Calculated properties

At the r²SCAN level, Li3BaMg (Cm) shows a largest local moment of 0.09 Bohr magnetons, a saturation magnetisation μ_0M_s of 0.03 T and a Fermi-level spin polarization magnitude of 20 %.
According to r²SCAN, B2CaF8 (P2_1, No. 4) has an ion-clamped dielectric constant (r²SCAN) of 1.79.
According to r2SCAN+rVV10, monoclinic K2TeBr6 (P21/c) has a V/N of 33.0 Å³/atom. Experiment gives K2TeBr6 (P21/c) a volume of 33.61 Å³/atom (diffraction).
According to r²SCAN, Ag2Au7Na3 (R-3m, No. 166) has a V/N of 20.3 Å³/atom.
At the r2SCAN+D4 level, I2TeTh (C2/m, No. 12) shows a net magnetization of 0.00 μB/atom.
At the r²SCAN level, CoNi2Se3 (P6_3/mmc, No. 194) shows a density of 6.96 g/cm^3 and a cohesive energy per atom of 3.90 eV per atom.
According to r²SCAN, Al2CoNi (P4/mmm, No. 123) has an incompressibility of 178 GPa.
According to r2SCAN+rVV10, ClF6O2Os (Pmmn, No. 59) has a V/N of 14.2 Å³/atom.
According to HSE06, monoclinic BaBiO3 (C2/m, No. 12) has a computed smallest direct gap of 1.77 eV.
According to G0W0 from r2SCAN, NaO4Re (I4_1/a, No. 88) (start: r²SCAN) has a smallest direct energy gap from single-shot GW with r²SCAN orbitals and eigenvalues of 6.44 eV and a difference between the direct and fundamental band gaps (G0W0 from r2SCAN) of 0.00 eV.
According to r²SCAN, AgLiO2 (F222, No. 22) has a formation energy of -0.85 eV per atom.
At the HSE06 level, CsHO3Si (Cc, No. 9) shows a computed energy gap of 6.54 eV.